First-principles data

Calculations on tetragonal magnesium hafnate (MgHfO₃) (I4/mcm) with DFT-PBEsol yield a formation energy of -2.95 eV/atom.
With rSCAN, we obtain for tetragonal lanthanum oxide fluoride (LaOF) (P4/nmm) (remark: doubtful: it includes the strain energy of another functional's geometry) a formation energy of -4.04 eV/atom. In the lab, LaOF (R-3m) shows a formation enthalpy of -1211 kJ/mol (powder, 298 K, oxide melt drop solution calorimetry).
Calculations on cubic bismuth iron oxide (BiFeO₃) (Pm3̄m) with DFT-PBEsol yield a formation energy of -1.18 eV/atom.
Calculations on rhombohedral Bi₂InSbSe₆ (R3m) with r2SCAN+rVV10 (remark: doubtful: it includes the strain energy of another functional's geometry) yield a formation energy of -0.44 eV/atom.